First-principles data

Calculations on B2 RuAl (Pm-3m) with r2SCAN+SOC yield a volume of 13.3 Å³/atom. When it is measured, the volume is 13.39 Å³/atom (diffraction).

Calculations on NaYOsH6 (F-43m, no. 216) with HLE16 (remark: doubtful) yield a hole mass (harmonic mean over directions) of 7.464 m_e.

With PBEsol+D3(BJ), we obtain for MgO (P42/mnm, no. 136) a calculated smallest direct gap of 3.325 eV. Experimentally, MgO (Fm-3m) has a band gap of 7.83 eV.

With PET-MAD-S 1.6+D3(BJ) (machine-learned potential), we obtain for Fr2Li3I2Br3 (C2/m, no. 12) a volume of 34.3 Å³/atom.

Calculations on TaZr3C2N2 (Cmmm, no. 65) with DFT-PBEsol yield an energy of formation of -1.38 eV/atom.

Calculations on Ir4N (Pm-3m, no. 221) (cell parameters taken from Co4N) with DFT (r2SCAN) (remark: doubtful; without LO-TO splitting) yield a top optical phonon of 624 cm-1.

With DFT-PBEsol, we obtain for CdO (Fm-3m, no. 225) (+1.2% equibiaxial strain in (001)) a lowest optical phonon at the zone centre (negative if imaginary) of 225.2 cm⁻¹.

With vdW-DF3-opt2, we obtain for ZrWSe2Te2 (P2/m, no. 10) an energy of formation of -0.59 eV/atom.